DFT results

Compound & Space group & Method & Bulk modulus [GPa] & lab value \\
\hline
Lu$_{2}$Ge$_{2}$O$_{7}$ & #62 & r2SCAN & 109 & - \\
Tl3Hf7TaSb4S24 & P312 & r2SCAN & 25 & - \\
Li$_{2}$ZnGaAlS$_{5}$ & #21 & r2SCAN+rVV10 & 59 & - \\
CoTcSi$_{14}$N$_{32}$ & #2 & r2SCAN & 340 & - \\
Sc$_{5}$BiSb$_{4}$ & #87 & r2SCAN+rVV10 & 71 & - \\
Ac$_{5}$RuS$_{4}$ & #87 & r2SCAN & 63 & - \\
Mn$_{2}$Co$_{5}$Si$_{12}$ & #123 & r2SCAN & 179 & - \\
LiZrTiTaC$_{2}$S$_{2}$ & #160 & PBEsol & 137 & - \\
AgMg$_{2}$InS$_{4}$ & #8 & r2SCAN & 56 & - \\
W$_{2}$P & #11 & r2SCAN & 281 & - \\
Bi$_{2}$NiO$_{4}$ & #14 & r2SCAN+rVV10 & 56 & - \\
YCu$_{3}$Al$_{4}$O$_{12}$ & #204 & r2SCAN & 234 & - \\
TiP-type ZrAs & - & r2SCAN & 126 & - \\
filled skutterudite LaFe$_{4}$P$_{12}$ & - & r2SCAN & 164 & bulk modulus 150 GPa (powder, high-pressure synchrotron XRD) \\
LuBiS$_{3}$ & #12 & r2SCAN+rVV10 & 37 & - \\
Hf12TlPbGe4C6 & P-6 & r2SCAN & 152 & - \\